Computed values

| Compound | Symmetry | Case | Functional | E_vac − E_CBM [eV] | expt. |
|---|---|---|---|---|---|
| α-PbO2-type GeO2(100) | Pbcn | 6.6 Å film | revPBE | 6.34 | - |
| ε-InSe | - | 2D form, 1 layer | PBE+D3(BJ) | 4.33 | InSe (layered, R3m): electron affinity 4.45 eV (few layers) |
| Pb2SeTe(110) | P4mm | 6.3 Å film | r2SCAN | 3.25 | - |
| zinc-blende BP(110) | F-43m | 6.4 Å film | PBE | 5.13 | - |
| RbPb2AsBr2(11-20) | P-6m2 | 4.3 Å film | optB88-vdW | 2.90 | - |
| InGaSb2(11-20) | P3m1 | 4.4 Å film | PBE+D3(BJ) | 3.54 | - |
| BiSb3Te6 | Cm | sheet, 1 layer | PBE+D3(BJ) | 4.20 | - |
| Pb3STe2(100) | I4/mmm | 8.9 Å film | LDA | 4.09 | - |